Computed values

| Formula | Symmetry | Case | Functional | Remark | Result | experiment |
|---|---|---|---|---|---|---|
| tetragonal ScHfN₂ | P4/mmm, No. 123 | - | r2SCAN meta-GGA | - | a-axis length 3.187 angstrom; unit cell dimension c 4.495 angstrom; mass per unit volume 9.144 g/cm3; average distance from each atom to its closest neighbor 2.247 angstrom; separation of the closest pair of atoms 2.247 angstrom | - |
| Sn2BiSbTe5 | Cm | - | r2SCAN meta-GGA | - | a-axis length 14.10 angstrom; unit-cell parameter b 6.296 angstrom; unit cell dimension c 9.980 angstrom; mass per unit volume 6.378 g/cm3; average distance from each atom to its closest neighbor 2.968 angstrom; lattice angle β of the conventional cell 134.9 ° | - |
| chalcopyrite MgSnSb₂ | - | copper replacing magnesium, 1/10 substitution | r2SCAN meta-GGA | - | a-axis length 6.520 angstrom; unit cell dimension c 12.87 angstrom; average bond length at the dopant site (4 nearest neighbors) 2.564 angstrom; relative change in volume per atom -1.623 % | - |
| Pd4Ag5 | C2/m | In substituting for Pd (next to 8 Ag and 4 Pd), 1 in 16 | r2SCAN meta-GGA | - | a-axis length 8.922 angstrom; unit-cell parameter b 4.047 angstrom; unit cell dimension c 8.505 angstrom; average bond length at the dopant site (12 nearest neighbors) 2.860 angstrom; relative change in volume per atom 0.832 % | - |
| rhombohedral Hf₄CrN₅ | R-3m, No. 166 | - | r2SCAN meta-GGA | - | a-axis length 3.168 angstrom; unit cell dimension c 38.10 angstrom | - |
| LaAuZn2 | Cmcm | - | r2SCAN meta-GGA | - | a-axis length 4.669 angstrom; unit-cell parameter b 10.24 angstrom; unit cell dimension c 6.876 angstrom; mass per unit volume 9.431 g/cm3; average distance from each atom to its closest neighbor 2.743 angstrom; separation of the closest pair of atoms 2.567 angstrom | - |
| Ta3Mo5 | I4mm | - | r2SCAN meta-GGA | - | a-axis length 4.521 angstrom; unit cell dimension c 12.84 angstrom | - |
| monoclinic SnGe₂Te₆ | C2/c, No. 15 | - | r2SCAN meta-GGA | - | a-axis length 13.44 angstrom; unit-cell parameter b 12.78 angstrom; unit cell dimension c 7.349 angstrom; mass per unit volume 5.572 g/cm3; average distance from each atom to its closest neighbor 2.663 angstrom; lattice angle β of the conventional cell 103.4 ° | - |
| chalcopyrite silver gallium selenide | I-42d, No. 122 | cadmium replacing gallium, 1/10 substitution | r2SCAN meta-GGA | - | a-axis length 6.012 angstrom; unit cell dimension c 11.12 angstrom; average bond length at the dopant site (4 nearest neighbors) 2.622 angstrom; relative change in volume per atom 0.960 % | - |
| Zr₂NbSe₆ | - | two-dimensional crystal | r2SCAN meta-GGA | - | a-axis length 3.700 angstrom; unit-cell parameter b 19.28 angstrom; thickness between the outermost atoms 3.216 angstrom | - |
| rhombohedral Sc₃VO₆ | R-3, No. 148 | zirconium replacing scandium, 8.33% Zr doping | r2SCAN meta-GGA | - | a-axis length 8.846 angstrom; unit cell dimension c 10.27 angstrom; average bond length at the dopant site (6 nearest neighbors) 2.108 angstrom; relative change in volume per atom 1.027 % | - |
| Hf2Mo3Ge4 | P21/c | As substituting for Ge (next to 1 Ge, 3 Hf and 5 Mo), 1 in 16 | r2SCAN meta-GGA | - | a-axis length 6.841 angstrom; unit-cell parameter b 6.842 angstrom; unit cell dimension c 6.714 angstrom; average bond length at the dopant site (9 nearest neighbors) 2.687 angstrom; relative change in volume per atom 0.125 % | - |
| cubic InNiGe | F-43m, No. 216 | - | r2SCAN meta-GGA | - | a-axis length 5.928 angstrom; mass per unit volume 7.847 g/cm3; average distance from each atom to its closest neighbor 2.567 angstrom; separation of the closest pair of atoms 2.567 angstrom | - |
| monoclinic RbK₂SnSb₃ | Cm, No. 8 | - | DFT (PBEsol) | - | a-axis length 17.61 angstrom; unit-cell parameter b 4.322 angstrom; unit cell dimension c 7.071 angstrom; mass per unit volume 4.021 g/cm3; average distance from each atom to its closest neighbor 3.180 angstrom; lattice angle β of the conventional cell 96.33 ° | - |
| calcium metagermanate perovskite | Pnma, No. 62 | scandium replacing calcium, 1/8 substitution | r2SCAN meta-GGA | - | a-axis length 5.341 angstrom; unit-cell parameter b 7.463 angstrom; unit cell dimension c 5.255 angstrom; average bond length at the dopant site (8 nearest neighbors) 2.319 angstrom; relative change in volume per atom 1.143 % | - |
| rhodium (Rh) | - | substitutional nickel dopant, 1/27 substitution | r2SCAN meta-GGA | - | a-axis length 3.791 angstrom; average bond length at the dopant site (12 nearest neighbors) 2.670 angstrom; relative change in volume per atom -0.703 % | - |
| Ag2Cu3In | Cm | - | DFT (PBEsol) | - | a-axis length 9.311 angstrom; unit-cell parameter b 3.145 angstrom; unit cell dimension c 6.442 angstrom; mass per unit volume 9.769 g/cm3; average distance from each atom to its closest neighbor 2.578 angstrom; lattice angle β of the conventional cell 110.1 ° | - |
| Sn2GeSi3N8 | Cm | S substituting for N (site 1 of 6), 1 in 16 | r2SCAN meta-GGA | - | a-axis length 10.20 angstrom; unit-cell parameter b 5.892 angstrom; unit cell dimension c 6.014 angstrom; average bond length at the dopant site (4 nearest neighbors) 2.355 angstrom; relative change in volume per atom 5.656 % | - |
| Ta2N | P-31m | Bi substituting for Ta, 1 in 18 | r2SCAN meta-GGA | - | a-axis length 5.343 angstrom; unit cell dimension c 4.950 angstrom; average bond length at the dopant site (3 nearest neighbors) 2.459 angstrom; relative change in volume per atom 2.522 % | - |
| 6R-tantalum disulfide | R3m, No. 160 | sodium replacing tantalum (site 2 of 2), 1/8 substitution | r2SCAN+rVV10 | - | a-axis length 3.394 angstrom; unit cell dimension c 35.57 angstrom; average bond length at the dopant site (6 nearest neighbors) 2.628 angstrom; relative change in volume per atom 1.890 % | - |
| ZrNi12 | C2/m | Au substituting for Ni (12-fold site), 1 in 24 | r2SCAN meta-GGA | - | a-axis length 9.287 angstrom; unit-cell parameter b 8.146 angstrom; unit cell dimension c 4.660 angstrom; average bond length at the dopant site (12 nearest neighbors) 2.644 angstrom; relative change in volume per atom 2.745 % | - |
| tetragonal HfAsP | P4/nmm, No. 129 | vanadium replacing hafnium, 1/8 substitution | r2SCAN meta-GGA | - | a-axis length 3.611 angstrom; unit cell dimension c 7.875 angstrom; average bond length at the dopant site (9 nearest neighbors) 2.639 angstrom; relative change in volume per atom -1.925 % | - |
| triclinic Pt₂CuS₄ | P-1, No. 2 | - | r2SCAN meta-GGA | - | a-axis length 6.228 angstrom; unit-cell parameter b 6.395 angstrom; unit cell dimension c 6.937 angstrom | - |
| ZrGa2-type TiAl₂ | - | silver replacing titanium, 5.56% Ag doping | r2SCAN meta-GGA | - | a-axis length 3.926 angstrom; unit-cell parameter b 12.07 angstrom; unit cell dimension c 3.992 angstrom; average bond length at the dopant site (12 nearest neighbors) 2.839 angstrom; relative change in volume per atom 0.259 % | - |
| tetragonal yttrium disilicide | - | arsenic replacing silicon, 1/20 substitution | r2SCAN meta-GGA | - | a-axis length 3.995 angstrom; unit cell dimension c 14.59 angstrom; average bond length at the dopant site (3 nearest neighbors) 2.520 angstrom; relative change in volume per atom 1.192 % | - |
| orthorhombic Cu₂CdSiS₄ | Pmn2₁, No. 31 | - | HSE06 hybrid DFT | - | a-axis length 7.645 angstrom; unit-cell parameter b 6.501 angstrom; unit cell dimension c 6.266 angstrom; mass per unit volume 4.221 g/cm3; average distance from each atom to its closest neighbor 2.232 angstrom; mean interatomic distance between sulfur and its 4 nearest neighbouring atoms 2.340 angstrom | a = 7.6, b = 6.48, c = 6.25 Å (diffraction, on the paper's own axes), density 4.2621 g/cm³ (low-temperature, orthorhombic, X-ray density) |
| monoclinic mercury(II) cyanamide (HgCN₂) | P2₁/c, No. 14 | cadmium replacing mercury, 1/8 substitution | r2SCAN+rVV10 | - | a-axis length 5.448 angstrom; unit-cell parameter b 7.052 angstrom; unit cell dimension c 6.641 angstrom; relative change in volume per atom -2.108 % | - |
| CaMg2Cu2 | I4/mmm | - | r2SCAN meta-GGA | - | a-axis length 4.196 angstrom; unit cell dimension c 11.61 angstrom | - |
| CuAl2-type iron distannide | - | rhenium replacing tin, 1/16 substitution | DFT (PBEsol) | not the ground state | a-axis length 6.395 angstrom; unit cell dimension c 5.211 angstrom; average bond length at the dopant site (15 nearest neighbors) 3.066 angstrom; relative change in volume per atom -2.006 % | - |
| MgAgGaSe3 | Cm | I substituting for Se (next to 1 Ag, 2 Ga and 1 Mg), 8.33% I | r2SCAN meta-GGA | - | a-axis length 13.75 angstrom; unit-cell parameter b 4.310 angstrom; unit cell dimension c 5.920 angstrom; average bond length at the dopant site (4 nearest neighbors) 2.922 angstrom; relative change in volume per atom 3.918 % | - |
| 6H-silicon carbide | P6₃mc, No. 186 | selenium replacing silicon (site 3 of 3), 1/24 substitution | r2SCAN meta-GGA | - | a-axis length 3.095 angstrom; unit cell dimension c 15.17 angstrom; average bond length at the dopant site (4 nearest neighbors) 2.066 angstrom; relative change in volume per atom 1.498 % | - |
| tetragonal InGa₃P₂As₂ | P-4m2, No. 115 | germanium replacing phosphorus, 1/8 substitution | r2SCAN meta-GGA | - | a-axis length 3.992 angstrom; unit cell dimension c 11.52 angstrom; average bond length at the dopant site (4 nearest neighbors) 2.433 angstrom; relative change in volume per atom 0.779 % | - |